K2AlF5 (P4/mmm): calculated and measured properties

### Lattice constant a
| source | value | notes |
|---|---|---|
| DFT-HSE06 | 5.987 Å | calculated |
| DFT-r2SCAN | 5.901 Å | calculated |
| DFT-PBEsol | 5.898 Å | calculated |
| lab | 5.97 Å | K2AlF5-1, Cs2MnF5 type, approximate, rounded value |
| lab | 5.965 Å | diffraction |

### Volume
| source | value | notes |
|---|---|---|
| DFT-PBEsol | 16.13 Å³/atom | calculated |
| DFT-HSE06 | 16.62 Å³/atom | calculated |
| PBE+D3(BJ) | 16.59 Å³/atom | calculated |
| PET-MAD-S 1.6 (machine-learned potential) | 16.03 Å³/atom | calculated |
| r2SCAN+D3(BJ)-ATM | 15.81 Å³/atom | calculated |
| r2SCANh | 15.98 Å³/atom | calculated |
| r2SCAN+rVV10 | 15.65 Å³/atom | calculated |
| WC | 16.31 Å³/atom | calculated |
| DFT-r2SCAN | 16.06 Å³/atom | calculated |
| optB88-vdW | 16.28 Å³/atom | calculated |
| DFT (LDA) | 14.58 Å³/atom | calculated |
| r2SCAN0 | 15.86 Å³/atom | calculated |
| sX-LDA | 14.65 Å³/atom | calculated |
| DFT-PBE | 16.83 Å³/atom | calculated |
| lab | 16.45 Å³/atom | diffraction |

### Lattice constant c
| source | value | notes |
|---|---|---|
| DFT-HSE06 | 3.707 Å | calculated |
| DFT-r2SCAN | 3.69 Å | calculated |
| DFT-PBEsol | 3.714 Å | calculated |
| lab | 3.7 Å | Cs2MnF5 structure type, tetragonal, powder |
| lab | 3.699 Å | diffraction |